TiV (Pmmn) by DFT-r2SCAN -> DOS near EF (about ±0.2 eV) 1.204 states/eV per atom
Sr2SbNbO6 (Pmm2) by DFT-r2SCAN -> DOS near EF (about ±0.2 eV) 0.264 states/eV per atom
Sn₂Si₃C₄Ge (No. 160), (0001) plane strained biaxially by +0.5% by DFT-r2SCAN -> DOS near EF (about ±0.2 eV) 0.084 states/eV per atom
CdSnO2 (P4mm), at 4.5 GPa by r2SCAN+rVV10 -> volume change -8.963 %
hcp platinum (No. 194), (0001) plane strained biaxially by +4.5% by LAK -> mean atomic volume 16.7 Å3/atom; vs lab value: unstrained Pt (Fm-3m): volume = 15.08 Å³/atom (diffraction)
intermetallic CaMnBi₂ (No. 129) by DFT-PBEsol -> a 4.447 Å, unit cell dimension c 10.53 Å, D_calc 8.179 g cm⁻³, average distance from each atom to its closest neighbor 3.003 Å; vs lab value: a = 4.498, c = 11.069 Å (295 K, neutron powder diffraction)
SnGeO4 (Pmn21), +3.38% shear strain between [001] and [100] by GLLB-SC -> harmonic mean of the directional hole effective masses 1.668 mₑ
α-aluminum oxide, at a pressure of 6 GPa by DFT-PBEsol -> a 4.739 Å, unit cell dimension c 12.91 Å, D_calc 4.047 g cm⁻³, average distance from each atom to its closest neighbor 1.847 Å, shortest bond length from O to its first coordination sphere 1.847 Å, first-shell O bond distance (max.) 1.959 Å; vs lab value: Al2O3 (R-3c) at ambient pressure: a = 4.759, c = 12.91 Å; Al2O3 (corundum, R-3c) at ambient pressure: density = 3.9 g/cm³ (sapphire)
Sn2O3H2 (R-3) by r2SCAN+D3(BJ) (remark: doubtful: the cells may differ in a second way, such as a distortion that only some of them made, so their differences needn't come from the stated change) -> effective mass of electrons 0.34 mₑ
HfGeO₄ (hafnium germanate) (No. 88), -0.5% axial strain in the [100] direction by DFT-PBE -> mean atomic volume 10.5 Å3/atom; vs lab value: unstrained HfGeO4 (I41/a): volume = 10.34 Å³/atom (diffraction)
Au2Na (Fd-3m), on the lattice of Au2Bi by DFT-PBEsol -> bulk modulus B0 64 GPa
intermetallic Fe₇Pd (No. 65), +1% axial strain in the [100] direction by CHGNet 0.3.0 (machine-learned potential) -> energy relative to the unstrained structure 0.114 meV/atom, uniaxial stress σ (positive in tension) 0.270 GPa
copper hafnium tungsten oxide (Cu₂HfWO₆) (No. 148) by DFT-PBEsol -> effective mass of electrons 0.55 mₑ
PbSi5C6 (P3m1) by GFN1-xTB (tight binding) -> effective mass of electrons 0.71 mₑ
hexagonal sodium antimonide (No. 194) by DFT-r2SCAN -> D_calc 2.727 g cm⁻³, average distance from each atom to its closest neighbor 3.112 Å, a 5.319 Å, unit cell dimension c 9.480 Å, average distance from the Na site to its first coordination shell 3.380 Å; vs lab value: density = 2.69 g/cm³ (Na3As type, X-ray density), a = 5.366 Å (Na3As type)
SnGe₄SeTe₄ (No. 160) by DFT-PBE -> calculated minimum direct energy gap 0.473 eV